Computed values

| compound | space group | theory | V/N [Å3/atom] | measured |
|---|---|---|---|---|
| La₃Co₂Ga₃ | C2/m, No. 12 | r²SCAN | 21.9 | - |
| 1T-palladium ditelluride | - | r²SCAN | 25.1 | volume 23.90 Å³/atom (113 K, diffraction) |
| CsPO₃ (cesium metaphosphate) | Pnma, No. 62 | r²SCAN | 19.8 | - |
| WPd₇₂Si₂₃ | P1, No. 1 | GGA-PBEsol | 14.2 | - |